Simulation summary

- ordered NaSbTe₀.₅Se₁.₅ [#6]: LDA enthalpy of mixing ΔH_mix from the R3̄m end members NaSbTe₂ and NaSbSe₂ 9.216 meV/atom
- WMoS4 [Pmma]: optB88-vdW calculated energy gap 0.76 eV; vs experiment: WMoS4 (alloy, P63/mmc): band gap = 1.4 eV (photoluminescence at ambient conditions)
- ordered GaP₀.₄Sb₀.₆ [#44]: r2SCAN average volume per atom 25.1 Å3/atom
- VO2(B) [C2/m], (001) surface, 6.2 Å film: PBE calculated energy gap 0.00 eV; vs experiment: VO2 (C2/m): band gap = 0.6 eV (give or take 0.1, in a phase that strain holds, at an unstated temperature, by infrared spectroscopy and ellipsometry, on a twinned crystal)
- 2H-SnS2 [P-3m1], sheet, 1 layer: PBE+D3 electron affinity 5.38 eV; vs experiment: SnS2 (P-3m1): electron affinity = 4.16 eV (single crystal, 300 K, slight surface contamination, possible band bending, XPS and IPES)
- zinc metagermanate (ZnGeO₃) [#12]: rigid-ion Morse (force field) average volume per atom 10.8 Å3/atom
- TiO2 [Pnma], (001) surface, 13.5 Å film: LDA+U calculated minimum direct band gap 2.883 eV; vs experiment: bulk TiO2 (anatase, I41/amd): smallest direct gap = 3.98 eV (experiment quoted from earlier work)
- Ge₃C (1 0 0) surface [#115], film thickness 9.1 Å: PBEsol E_surf 0.94 J/m²
- ordered Cd₀.₈Hg₀.₂Te (1 0 0) surface [#82], film thickness 20.5 Å: PBEsol calculated minimum direct band gap 0.631 eV; vs experiment: bulk Cd0.8Hg0.2Te (alloy, F-43m): band gap = 1.05 eV (300 K, optical transmission)
- Ta2TiC3 [P-3m1], S substituting for C (next to 6 Ta), 1 in 12: MACE-MPA-0 (machine-learned potential) energy of substitution 1.36 eV
- L12 MnPt₃ (1 1 1) surface, film thickness 9.1 Å: MACE-MPA-0 (machine-learned potential) E_surf 1.67 J/m²
- barium silicide (BaSi₂) [#191]: SCAN density of states within about 0.2 eV of the Fermi energy 0.554 states/eV per atom
- Ti-Au compound TiAu₄ [#87], (0 0 1) face, film thickness 4.0 Å: PET-OMat-S (machine-learned potential) E_surf 1.24 J/m²
- L10 NiCu (1 1 0) surface, film thickness 14.0 Å: PBEsol electron work function 5.01 eV
- ordered Cd₀.₅Zn₀.₅O, (112̄0) thin film, thickness: approx. 8 Å, indexing: ordered cell, substitution: Hg for outermost Cd: LDA electron affinity 5.36 eV
- ordered Mg₀.₂₅Zn₀.₇₅O [#25], neutral missing O atom (next to 1 Mg and 3 Zn), biaxial ε∥ = -1% on (001), 32 atoms/cell: PBEsol average displacement of first-nearest-neighbor atoms away from the defect site -0.161 Å, maximum host-atom displacement 0.254 Å
- titanium(III) nitride (TiN), (1 1 0) face, film thickness 10.4 Å: WC (remark: doubtful: it includes the strain energy of another functional's geometry) E_surf 3.14 J/m²
- Ni, (0001) film, about 8 Å thick: LDA electron work function 5.52 eV
- Fe-Co-Ni compound FeCo₂Ni [#123], (1 1 0) face, film thickness 5.2 Å: vdW-DF-cx calculated energy gap 0.00 eV
- alpha′-FeCo: revPBE largest single-site spin moment (m_max) 2.821 μ_B; vs experiment: ordered moment = 3.05 μB (ordered CsCl type, for Fe, approximate)
- iron mononitride (FeN), (110) thin film, t ≈ 9 Å, outermost Fe atoms replaced with Ni: LDA electron work function 5.15 eV
- Pb4SnTe2S3 [C2/m]: PBEsol (remark: doubtful: the gap is so narrow that the bands may be inverted) hole effective mass mh* harmonically averaged over directions 0.094 m_e
- MnP-type iridium monosilicide (1 0 0) surface [#62], film thickness 11.1 Å: PBE density of states within about 0.2 eV of the Fermi energy 0.631 states/eV per atom
- Ga₂S₂Te [#109], neutral missing Ga atom, 30 atoms per supercell: PBE (remark: doubtful) net magnetic moment of the simulation cell (spin only) 0.111 μ_B, largest single-site spin moment (m_max) 0.025 μ_B